[GGA-PBE] Cs2Au2I3Cl3 [Fmm2], +1.2% uniaxial strain along [001]: longest distance from Au to its first shell of neighbours = 2.715 Å, mean transverse strain = -0.226 %
[HSE] trigonal ScCu2AlO4 [P-3m1]: computed band gap = 3.28 eV
[RPBE] HfTi3N2 [Amm2]: computed band gap = 0.00 eV
[GFN1-xTB (tight binding)] rhombohedral AgCuBr2 [R3m]: mean electron effective mass = 0.51 electron masses
[MACE-MPA-0 (machine-learned potential)] orthorhombic ordered Sr0.5Ca0.5ZrO3 [Cmmm]: formation energy = -3.35 eV per atom
[GGA-PBEsol] trigonal ordered Mg2Ge0.5Si0.5O4 [P3m1], +1.6% uniaxial strain along [0001]: mean transverse strain = -0.382 %
[HSE06@PBE] tetragonal Ba2PbSnH8 [P4mm]: computed band gap = 0.59 eV
[GGA-PBE] hexagonal TaN [P6_3/mmc], -1.5% biaxial strain in the (11-20) plane, other dimensions held: density of states within about 0.2 eV of the Fermi level = 0.164 states/eV per atom, mean Fermi velocity = 4.444 10⁵ m/s, energy relative to the unstrained cell = 12.71 meV/atom, mean in-plane stress, positive in tension = -12.95 GPa
[DFT-LDA] orthorhombic BN [Fmm2], -1.2% uniaxial strain along [100]: hole mass (harmonic mean over directions) = 0.886 m_e, energy relative to the unstrained cell = 3.436 meV/atom, uniaxial stress, positive in tension = -10.44 GPa
[r²SCAN] orthorhombic Cd2MnSeTe2 [Imm2], -1% biaxial strain in the (001) plane: net magnetic moment = 0.83 μB per atom
[GGA-PBEsol] orthorhombic SrRuO3 [Pnma], +2.4% biaxial strain in the (100) plane: volume = 12.1 Å³ per atom [experimental value: unstrained SrRuO3 (Pnma): volume 12.08 Å³/atom (diffraction)]
[GGA-PBEsol] monoclinic ordered In0.5Ga0.25Al0.25N [P2_1]: lowest optical phonon at the zone centre (negative if imaginary) = 97.69 cm⁻¹